Experimentally, Sb2Se3 (Pnma) has a thermal conductivity of 1 W/(m K) (300 K). r2SCAN+rVV10 gives orthorhombic antimony selenide (temperature: 300) a max. principal κ_L (300 K, BTE, r2SCAN) of 1.86 W/(m K), a r2SCAN-BTE orientationally averaged lattice thermal conductivity at 300 K in the isotopically pure limit of 1.01 W/(m K), a four-phonon contribution to the total scattering rate of heat-carrying phonons at 300 K (BTE, r2SCAN) of 10.3 %, a mean free path above which phonons carry half of the heat at 300 K (Boltzmann transport, r²SCAN) of 12.5 nm, a phononic thermal conductivity κ_ph parallel to the crystallographic a axis at 300 K from the BTE at the r2SCAN level of 0.42 W/(m K) and a κ_ph(300 K) parallel to b from the Peierls–Boltzmann equation at the r²SCAN level of 1.86 W/(m K).
DFT (r2SCAN) predicts that hexagonal perovskite Ba5Nb4O15 has a max. principal κ_L (300 K, BTE, r2SCAN) of 2.92 W/(m K).
DFT (r2SCAN) predicts that K2GaAlSn4 (space group Cc, no. 9) (temperature: 300) has a max. principal κ_L (300 K, BTE, r2SCAN) of 0.96 W/(m K), a r2SCAN-BTE orientationally averaged lattice thermal conductivity at 300 K in the isotopically pure limit of 0.87 W/(m K), a four-phonon contribution to the total scattering rate of heat-carrying phonons at 300 K (BTE, r2SCAN) of 16.2 %, a mean free path above which phonons carry half of the heat at 300 K (Boltzmann transport, r²SCAN) of 51.4 nm, a phononic thermal conductivity κ_ph parallel to the crystallographic a axis at 300 K from the BTE at the r2SCAN level of 0.95 W/(m K) and a κ_ph(300 K) parallel to b from the Peierls–Boltzmann equation at the r²SCAN level of 0.88 W/(m K).
r2SCAN+rVV10 gives ZnBeSe2 (space group R3m) (temperature: 300) a max. principal κ_L (300 K, BTE, r2SCAN) of 24.97 W/(m K), a r2SCAN-BTE orientationally averaged lattice thermal conductivity at 300 K in the isotopically pure limit of 25.69 W/(m K), a four-phonon contribution to the total scattering rate of heat-carrying phonons at 300 K (BTE, r2SCAN) of 11.1 %, a mean free path above which phonons carry half of the heat at 300 K (Boltzmann transport, r²SCAN) of 110.4 nm, a phononic thermal conductivity κ_ph parallel to the crystallographic a axis at 300 K from the BTE at the r2SCAN level of 24.97 W/(m K) and a κ_ph(300 K) parallel to b from the Peierls–Boltzmann equation at the r²SCAN level of 24.97 W/(m K).
r2SCAN+rVV10 predicts that LiAuGa2Te4 (space group I-42m, no. 121) (temperature: 300) has a max. principal κ_L (300 K, BTE, r2SCAN) of 1.02 W/(m K), a r2SCAN-BTE orientationally averaged lattice thermal conductivity at 300 K in the isotopically pure limit of 0.84 W/(m K), a four-phonon contribution to the total scattering rate of heat-carrying phonons at 300 K (BTE, r2SCAN) of 26.0 %, a mean free path above which phonons carry half of the heat at 300 K (Boltzmann transport, r²SCAN) of 8.3 nm, a phononic thermal conductivity κ_ph parallel to the crystallographic a axis at 300 K from the BTE at the r2SCAN level of 1.02 W/(m K) and a κ_ph(300 K) parallel to b from the Peierls–Boltzmann equation at the r²SCAN level of 1.02 W/(m K).
DFT (r2SCAN) predicts that Ag2AuGe2Si3P6 (space group Cm, no. 8) has a max. principal κ_L (300 K, BTE, r2SCAN) of 0.81 W/(m K).
DFT (r2SCAN) gives ordered Ga0.25Al0.75As (space group P-43m, no. 215) a max. principal κ_L (300 K, BTE, r2SCAN) of 48.58 W/(m K).
DFT (r2SCAN) predicts that CuHgZnInTe4 (space group I-4, no. 82) (temperature: 300) has a max. principal κ_L (300 K, BTE, r2SCAN) of 2.55 W/(m K), a r2SCAN-BTE orientationally averaged lattice thermal conductivity at 300 K in the isotopically pure limit of 2.46 W/(m K), a four-phonon contribution to the total scattering rate of heat-carrying phonons at 300 K (BTE, r2SCAN) of 21.5 %, a mean free path above which phonons carry half of the heat at 300 K (Boltzmann transport, r²SCAN) of 102.3 nm, a phononic thermal conductivity κ_ph parallel to the crystallographic a axis at 300 K from the BTE at the r2SCAN level of 2.55 W/(m K) and a κ_ph(300 K) parallel to b from the Peierls–Boltzmann equation at the r²SCAN level of 2.55 W/(m K).
r2SCAN+rVV10 gives Cs2LiBi (space group P63/mmc, no. 194) (temperature: 300) a max. principal κ_L (300 K, BTE, r2SCAN) of 0.69 W/(m K), a r2SCAN-BTE orientationally averaged lattice thermal conductivity at 300 K in the isotopically pure limit of 0.50 W/(m K), a four-phonon contribution to the total scattering rate of heat-carrying phonons at 300 K (BTE, r2SCAN) of 20.5 %, a mean free path above which phonons carry half of the heat at 300 K (Boltzmann transport, r²SCAN) of 3.6 nm, a phononic thermal conductivity κ_ph parallel to the crystallographic a axis at 300 K from the BTE at the r2SCAN level of 0.40 W/(m K) and a κ_ph(300 K) parallel to b from the Peierls–Boltzmann equation at the r²SCAN level of 0.40 W/(m K).
DFT (r2SCAN) gives CdZn2O3 (space group Cc, no. 9) a max. principal κ_L (300 K, BTE, r2SCAN) of 11.02 W/(m K).
DFT (r2SCAN) gives BaMnO3 (space group P63cm) (temperature: 300) (remark: without scattering by spins) a max. principal κ_L (300 K, BTE, r2SCAN) of 28.90 W/(m K), a r2SCAN-BTE orientationally averaged lattice thermal conductivity at 300 K in the isotopically pure limit of 11.50 W/(m K), a phononic thermal conductivity κ_ph parallel to the crystallographic a axis at 300 K from the BTE at the r2SCAN level of 1.94 W/(m K), a κ_ph(300 K) parallel to b from the Peierls–Boltzmann equation at the r²SCAN level of 1.94 W/(m K) and a c-axis lattice thermal conductivity at 300 K from the Boltzmann transport equation with r2SCAN of 28.90 W/(m K).
r2SCAN+rVV10 predicts that Pd5P8S2 (space group P21/c, no. 14) (temperature: 300) has a max. principal κ_L (300 K, BTE, r2SCAN) of 31.62 W/(m K), a r2SCAN-BTE orientationally averaged lattice thermal conductivity at 300 K in the isotopically pure limit of 22.62 W/(m K), a four-phonon contribution to the total scattering rate of heat-carrying phonons at 300 K (BTE, r2SCAN) of 6.4 %, a mean free path above which phonons carry half of the heat at 300 K (Boltzmann transport, r²SCAN) of 123.1 nm, a phononic thermal conductivity κ_ph parallel to the crystallographic a axis at 300 K from the BTE at the r2SCAN level of 4.83 W/(m K) and a κ_ph(300 K) parallel to b from the Peierls–Boltzmann equation at the r²SCAN level of 28.34 W/(m K).
DFT (r2SCAN) predicts that TiGe3O8 (space group Cmmm, no. 65) (temperature: 300) has a max. principal κ_L (300 K, BTE, r2SCAN) of 29.27 W/(m K), a r2SCAN-BTE orientationally averaged lattice thermal conductivity at 300 K in the isotopically pure limit of 24.28 W/(m K), a four-phonon contribution to the total scattering rate of heat-carrying phonons at 300 K (BTE, r2SCAN) of 3.9 %, a mean free path above which phonons carry half of the heat at 300 K (Boltzmann transport, r²SCAN) of 45.1 nm, a phononic thermal conductivity κ_ph parallel to the crystallographic a axis at 300 K from the BTE at the r2SCAN level of 20.92 W/(m K) and a κ_ph(300 K) parallel to b from the Peierls–Boltzmann equation at the r²SCAN level of 20.70 W/(m K).
DFT (r2SCAN) predicts that Ba3Sr2Co2N4 (space group P21/c, no. 14) (temperature: 300) (remark: without scattering by spins) has a max. principal κ_L (300 K, BTE, r2SCAN) of 0.94 W/(m K), a r2SCAN-BTE orientationally averaged lattice thermal conductivity at 300 K in the isotopically pure limit of 0.81 W/(m K), a phononic thermal conductivity κ_ph parallel to the crystallographic a axis at 300 K from the BTE at the r2SCAN level of 0.78 W/(m K), a κ_ph(300 K) parallel to b from the Peierls–Boltzmann equation at the r²SCAN level of 0.71 W/(m K) and a c-axis lattice thermal conductivity at 300 K from the Boltzmann transport equation with r2SCAN of 0.94 W/(m K).
r2SCAN+rVV10 gives Tl2In10Sn3Te19 (space group C2) (temperature: 300) a max. principal κ_L (300 K, BTE, r2SCAN) of 0.29 W/(m K), a r2SCAN-BTE orientationally averaged lattice thermal conductivity at 300 K in the isotopically pure limit of 0.26 W/(m K), a four-phonon contribution to the total scattering rate of heat-carrying phonons at 300 K (BTE, r2SCAN) of 15.1 %, a mean free path above which phonons carry half of the heat at 300 K (Boltzmann transport, r²SCAN) of 34.0 nm, a phononic thermal conductivity κ_ph parallel to the crystallographic a axis at 300 K from the BTE at the r2SCAN level of 0.29 W/(m K) and a κ_ph(300 K) parallel to b from the Peierls–Boltzmann equation at the r²SCAN level of 0.24 W/(m K).
DFT (r2SCAN) predicts that ZnGaPS (space group P3m1) (temperature: 300, grain: 20) has a max. principal κ_L (300 K, BTE, r2SCAN) of 31.29 W/(m K), a r2SCAN-BTE orientationally averaged lattice thermal conductivity at 300 K in the isotopically pure limit of 30.52 W/(m K), a four-phonon contribution to the total scattering rate of heat-carrying phonons at 300 K (BTE, r2SCAN) of 13.1 %, a mean free path above which phonons carry half of the heat at 300 K (Boltzmann transport, r²SCAN) of 564.3 nm, a phononic thermal conductivity κ_ph parallel to the crystallographic a axis at 300 K from the BTE at the r2SCAN level of 31.29 W/(m K) and a κ_ph(300 K) parallel to b from the Peierls–Boltzmann equation at the r²SCAN level of 31.29 W/(m K).
DFT (r2SCAN) predicts that Sr3Mg3Pt5TiO18 (space group P312) (temperature: 300) has a max. principal κ_L (300 K, BTE, r2SCAN) of 9.94 W/(m K), a r2SCAN-BTE orientationally averaged lattice thermal conductivity at 300 K in the isotopically pure limit of 7.43 W/(m K), a four-phonon contribution to the total scattering rate of heat-carrying phonons at 300 K (BTE, r2SCAN) of 7.8 %, a mean free path above which phonons carry half of the heat at 300 K (Boltzmann transport, r²SCAN) of 23.9 nm, a phononic thermal conductivity κ_ph parallel to the crystallographic a axis at 300 K from the BTE at the r2SCAN level of 9.94 W/(m K) and a κ_ph(300 K) parallel to b from the Peierls–Boltzmann equation at the r²SCAN level of 9.94 W/(m K).
DFT (r2SCAN) gives Fe2OsTe6 (space group P-31m, no. 162) (temperature: 300) a max. principal κ_L (300 K, BTE, r2SCAN) of 12.17 W/(m K), a r2SCAN-BTE orientationally averaged lattice thermal conductivity at 300 K in the isotopically pure limit of 11.48 W/(m K), a four-phonon contribution to the total scattering rate of heat-carrying phonons at 300 K (BTE, r2SCAN) of 4.8 %, a mean free path above which phonons carry half of the heat at 300 K (Boltzmann transport, r²SCAN) of 66.1 nm, a phononic thermal conductivity κ_ph parallel to the crystallographic a axis at 300 K from the BTE at the r2SCAN level of 9.95 W/(m K) and a κ_ph(300 K) parallel to b from the Peierls–Boltzmann equation at the r²SCAN level of 9.95 W/(m K).
r2SCAN+rVV10 gives AsTe2 (space group P21/c) (temperature: 300) a max. principal κ_L (300 K, BTE, r2SCAN) of 1.13 W/(m K), a r2SCAN-BTE orientationally averaged lattice thermal conductivity at 300 K in the isotopically pure limit of 0.86 W/(m K), a four-phonon contribution to the total scattering rate of heat-carrying phonons at 300 K (BTE, r2SCAN) of 15.2 %, a mean free path above which phonons carry half of the heat at 300 K (Boltzmann transport, r²SCAN) of 13.8 nm, a phononic thermal conductivity κ_ph parallel to the crystallographic a axis at 300 K from the BTE at the r2SCAN level of 1.12 W/(m K) and a κ_ph(300 K) parallel to b from the Peierls–Boltzmann equation at the r²SCAN level of 0.95 W/(m K).
r2SCAN+rVV10 predicts that Ag2CdGeTe4 (space group I-42m, no. 121) (temperature: 300) (remark: without scattering by electrons) has a max. principal κ_L (300 K, BTE, r2SCAN) of 0.88 W/(m K), a r2SCAN-BTE orientationally averaged lattice thermal conductivity at 300 K in the isotopically pure limit of 0.81 W/(m K), a phononic thermal conductivity κ_ph parallel to the crystallographic a axis at 300 K from the BTE at the r2SCAN level of 0.88 W/(m K), a κ_ph(300 K) parallel to b from the Peierls–Boltzmann equation at the r²SCAN level of 0.88 W/(m K) and a c-axis lattice thermal conductivity at 300 K from the Boltzmann transport equation with r2SCAN of 0.64 W/(m K).
r2SCAN+rVV10 gives ZnBeTe2 (space group I-42d, no. 122) (temperature: 300) a max. principal κ_L (300 K, BTE, r2SCAN) of 17.22 W/(m K), a r2SCAN-BTE orientationally averaged lattice thermal conductivity at 300 K in the isotopically pure limit of 17.78 W/(m K), a four-phonon contribution to the total scattering rate of heat-carrying phonons at 300 K (BTE, r2SCAN) of 10.0 %, a mean free path above which phonons carry half of the heat at 300 K (Boltzmann transport, r²SCAN) of 201.7 nm, a phononic thermal conductivity κ_ph parallel to the crystallographic a axis at 300 K from the BTE at the r2SCAN level of 17.22 W/(m K) and a κ_ph(300 K) parallel to b from the Peierls–Boltzmann equation at the r²SCAN level of 17.22 W/(m K).
DFT (r2SCAN) gives Ag2MgGeTe4 (space group Pc, no. 7) a max. principal κ_L (300 K, BTE, r2SCAN) of 0.83 W/(m K).
r2SCAN+rVV10 gives Te2Se (space group P2/c, no. 13) (temperature: 300) a max. principal κ_L (300 K, BTE, r2SCAN) of 1.48 W/(m K), a r2SCAN-BTE orientationally averaged lattice thermal conductivity at 300 K in the isotopically pure limit of 0.92 W/(m K), a four-phonon contribution to the total scattering rate of heat-carrying phonons at 300 K (BTE, r2SCAN) of 18.6 %, a mean free path above which phonons carry half of the heat at 300 K (Boltzmann transport, r²SCAN) of 8.0 nm, a phononic thermal conductivity κ_ph parallel to the crystallographic a axis at 300 K from the BTE at the r2SCAN level of 1.48 W/(m K) and a κ_ph(300 K) parallel to b from the Peierls–Boltzmann equation at the r²SCAN level of 0.76 W/(m K).
DFT (r2SCAN) gives Y5Mg4In17Sn4N30 (space group P3) (temperature: 300, grain: 50) a max. principal κ_L (300 K, BTE, r2SCAN) of 16.21 W/(m K), a r2SCAN-BTE orientationally averaged lattice thermal conductivity at 300 K in the isotopically pure limit of 14.74 W/(m K), a four-phonon contribution to the total scattering rate of heat-carrying phonons at 300 K (BTE, r2SCAN) of 4.0 %, a mean free path above which phonons carry half of the heat at 300 K (Boltzmann transport, r²SCAN) of 129.9 nm, a phononic thermal conductivity κ_ph parallel to the crystallographic a axis at 300 K from the BTE at the r2SCAN level of 16.21 W/(m K) and a κ_ph(300 K) parallel to b from the Peierls–Boltzmann equation at the r²SCAN level of 16.21 W/(m K).
DFT (r2SCAN) gives ordered Mg0.5Zn0.5O (space group R-3m, no. 166) (temperature: 300, grain: 20) a max. principal κ_L (300 K, BTE, r2SCAN) of 12.29 W/(m K), a r2SCAN-BTE orientationally averaged lattice thermal conductivity at 300 K in the isotopically pure limit of 11.83 W/(m K), a four-phonon contribution to the total scattering rate of heat-carrying phonons at 300 K (BTE, r2SCAN) of 11.0 %, a mean free path above which phonons carry half of the heat at 300 K (Boltzmann transport, r²SCAN) of 16.5 nm, a phononic thermal conductivity κ_ph parallel to the crystallographic a axis at 300 K from the BTE at the r2SCAN level of 12.29 W/(m K) and a κ_ph(300 K) parallel to b from the Peierls–Boltzmann equation at the r²SCAN level of 12.29 W/(m K).
DFT (r2SCAN) predicts that CsRbIr2Ta2O12 (space group Imm2, no. 44) (temperature: 300) (remark: without scattering by spins) has a max. principal κ_L (300 K, BTE, r2SCAN) of 2.65 W/(m K), a r2SCAN-BTE orientationally averaged lattice thermal conductivity at 300 K in the isotopically pure limit of 2.39 W/(m K), a phononic thermal conductivity κ_ph parallel to the crystallographic a axis at 300 K from the BTE at the r2SCAN level of 2.28 W/(m K), a κ_ph(300 K) parallel to b from the Peierls–Boltzmann equation at the r²SCAN level of 2.65 W/(m K) and a c-axis lattice thermal conductivity at 300 K from the Boltzmann transport equation with r2SCAN of 2.23 W/(m K).
DFT (r2SCAN) gives BeB2O4 (space group P-1) a max. principal κ_L (300 K, BTE, r2SCAN) of 106.88 W/(m K) and a κ_lat/α_linear (r2SCAN, 300 K) of 27.52 MW/m.
DFT (r2SCAN) gives LaCuW2O8 (space group P-1) a max. principal κ_L (300 K, BTE, r2SCAN) of 1.97 W/(m K) and a κ_lat/α_linear (r2SCAN, 300 K) of 0.33 MW/m.
As measured, HfO2 (phase not stated) has a thermal conductivity of 1.73 W/(m K) (ceramic, density 9.0 g/cm3). DFT (r2SCAN) predicts that rutile hafnium oxide (space group P42/mnm, no. 136) (temperature: 300) has a max. principal κ_L (300 K, BTE, r2SCAN) of 34.47 W/(m K), a r2SCAN-BTE orientationally averaged lattice thermal conductivity at 300 K in the isotopically pure limit of 26.55 W/(m K), a four-phonon contribution to the total scattering rate of heat-carrying phonons at 300 K (BTE, r2SCAN) of 5.3 %, a mean free path above which phonons carry half of the heat at 300 K (Boltzmann transport, r²SCAN) of 54.6 nm, a phononic thermal conductivity κ_ph parallel to the crystallographic a axis at 300 K from the BTE at the r2SCAN level of 22.36 W/(m K) and a κ_ph(300 K) parallel to b from the Peierls–Boltzmann equation at the r²SCAN level of 22.36 W/(m K).
DFT (r2SCAN) gives chalcopyrite beryllium silicon nitride (temperature: 300) a max. principal κ_L (300 K, BTE, r2SCAN) of 204.60 W/(m K), a r2SCAN-BTE orientationally averaged lattice thermal conductivity at 300 K in the isotopically pure limit of 187.08 W/(m K), a four-phonon contribution to the total scattering rate of heat-carrying phonons at 300 K (BTE, r2SCAN) of 2.2 %, a mean free path above which phonons carry half of the heat at 300 K (Boltzmann transport, r²SCAN) of 178.8 nm, a phononic thermal conductivity κ_ph parallel to the crystallographic a axis at 300 K from the BTE at the r2SCAN level of 166.25 W/(m K) and a κ_ph(300 K) parallel to b from the Peierls–Boltzmann equation at the r²SCAN level of 166.25 W/(m K).
DFT (r2SCAN) predicts that MgAs2O6 (space group P-31m, no. 162) (temperature: 300) has a max. principal κ_L (300 K, BTE, r2SCAN) of 24.91 W/(m K), a r2SCAN-BTE orientationally averaged lattice thermal conductivity at 300 K in the isotopically pure limit of 19.91 W/(m K), a four-phonon contribution to the total scattering rate of heat-carrying phonons at 300 K (BTE, r2SCAN) of 3.8 %, a mean free path above which phonons carry half of the heat at 300 K (Boltzmann transport, r²SCAN) of 45.0 nm, a phononic thermal conductivity κ_ph parallel to the crystallographic a axis at 300 K from the BTE at the r2SCAN level of 24.91 W/(m K) and a κ_ph(300 K) parallel to b from the Peierls–Boltzmann equation at the r²SCAN level of 24.91 W/(m K).
DFT (r2SCAN) gives HgAl2SiSb4 (space group I-42m, no. 121) (temperature: 300) a max. principal κ_L (300 K, BTE, r2SCAN) of 5.48 W/(m K), a r2SCAN-BTE orientationally averaged lattice thermal conductivity at 300 K in the isotopically pure limit of 5.24 W/(m K), a four-phonon contribution to the total scattering rate of heat-carrying phonons at 300 K (BTE, r2SCAN) of 19.4 %, a mean free path above which phonons carry half of the heat at 300 K (Boltzmann transport, r²SCAN) of 90.2 nm, a phononic thermal conductivity κ_ph parallel to the crystallographic a axis at 300 K from the BTE at the r2SCAN level of 5.48 W/(m K) and a κ_ph(300 K) parallel to b from the Peierls–Boltzmann equation at the r²SCAN level of 5.48 W/(m K).